DFT results

Compound, Space group, Theory, Remark, Result, measured
ordered Ca2Ge0.5Si0.5, "R-3m, No. 166", HSE06 hybrid DFT, -, theoretical minimum direct band gap 1.02 eV; theoretical SOC-corrected band gap 0.99 eV, -
AgIn2AsTe2, I-4m2, HSE06 hybrid DFT, -, theoretical minimum direct band gap 0.52 eV; theoretical SOC-corrected band gap 0.32 eV; theoretical smallest same-k valence-to-conduction gap with SOC 0.32 eV, -
Cs2Pt(CN)4Cl2, "C2/c, No. 15", HSE06 hybrid DFT, -, theoretical minimum direct band gap 4.20 eV; theoretical SOC-corrected band gap 4.12 eV; theoretical smallest same-k valence-to-conduction gap with SOC 4.17 eV, -
Na2LiGaI4, "P2/m, No. 10", HSE06 hybrid DFT, -, theoretical minimum direct band gap 3.56 eV; theoretical SOC-corrected band gap 3.43 eV; theoretical smallest same-k valence-to-conduction gap with SOC 3.48 eV, -
LaCuTe2, "P2_1/c, No. 14", HSE06 hybrid DFT, -, theoretical minimum direct band gap 0.66 eV; theoretical SOC-corrected band gap 0.21 eV; theoretical smallest same-k valence-to-conduction gap with SOC 0.64 eV, -
RbBaSiO3(OH), "P2_1, No. 4", r2SCAN meta-GGA, -, theoretical minimum direct band gap 4.53 eV, -
SrEuZnN2, I4mm, HSE06 hybrid DFT, -, theoretical minimum direct band gap 0.60 eV, -
K2ThGeTe4, "P2/m, No. 10", HSE06 hybrid DFT, -, theoretical minimum direct band gap 1.92 eV; theoretical SOC-corrected band gap 1.64 eV; theoretical smallest same-k valence-to-conduction gap with SOC 1.80 eV, -
TbDyAg2Te4, "Cmm2, No. 35", HSE06 hybrid DFT, 4f levels left out, theoretical minimum direct band gap 1.47 eV; theoretical SOC-corrected band gap 1.35 eV; theoretical smallest same-k valence-to-conduction gap with SOC 1.39 eV, -
C13H10I2N2O, "C2/c, No. 15", HSE06 hybrid DFT, -, theoretical minimum direct band gap 4.18 eV; theoretical SOC-corrected band gap 4.15 eV; theoretical smallest same-k valence-to-conduction gap with SOC 4.15 eV, -
C24H22N8O8Zn, "P-1, No. 2", HSE06 hybrid DFT, -, theoretical minimum direct band gap 3.15 eV; theoretical SOC-corrected band gap 3.15 eV, -
BaIr4Se8, C2/m, HSE06 hybrid DFT, -, theoretical minimum direct band gap 1.61 eV; theoretical SOC-corrected band gap 1.43 eV; theoretical smallest same-k valence-to-conduction gap with SOC 1.57 eV, -
SrCdCl4, "I4_1/a, No. 88", r2SCAN+rVV10, -, theoretical minimum direct band gap 4.59 eV, -
AgMgRhF6, "P-31c, No. 163", HSE06 hybrid DFT, -, theoretical minimum direct band gap 4.02 eV; theoretical SOC-corrected band gap 3.91 eV, -
Rh2Se3, "Pbcn, No. 60", HSE06 hybrid DFT, -, theoretical minimum direct band gap 0.24 eV; theoretical SOC-corrected band gap 0.16 eV; theoretical smallest same-k valence-to-conduction gap with SOC 0.16 eV, -
Ca3In2P4, "C2/c, No. 15", HSE06 hybrid DFT, -, theoretical minimum direct band gap 1.99 eV; theoretical SOC-corrected band gap 1.91 eV, -
BaSrOTe, "P4/nmm, No. 129", HSE06 hybrid DFT, -, theoretical minimum direct band gap 2.45 eV; theoretical SOC-corrected band gap 2.22 eV; theoretical smallest same-k valence-to-conduction gap with SOC 2.22 eV, -
Na5CoF8, "Cmmm, No. 65", HSE06 hybrid DFT, -, theoretical minimum direct band gap 4.13 eV, -
Na3TbBi2Se6, C2/m, HSE06 hybrid DFT, 4f levels left out, theoretical minimum direct band gap 2.67 eV, -
EuBr2F, "P6_3/mmc, No. 194", HSE06 hybrid DFT, -, theoretical minimum direct band gap 1.00 eV, -
C11H12OS2, "P-1, No. 2", HSE06 hybrid DFT, -, theoretical minimum direct band gap 3.18 eV; theoretical SOC-corrected band gap 3.12 eV, -
CuS2Br, "P2_1/c, No. 14", HSE06 hybrid DFT, -, theoretical minimum direct band gap 1.75 eV; theoretical SOC-corrected band gap 1.69 eV, -
InGaS3, "Cmc2_1, No. 36", HSE06 hybrid DFT, -, theoretical minimum direct band gap 2.92 eV; theoretical SOC-corrected band gap 2.76 eV, InGaS3 (P61): band gap = 2.73 eV (imaging spectroscopic ellipsometry)
Rb3As2, "C2/c, No. 15", HSE06 hybrid DFT, -, theoretical minimum direct band gap 0.16 eV, -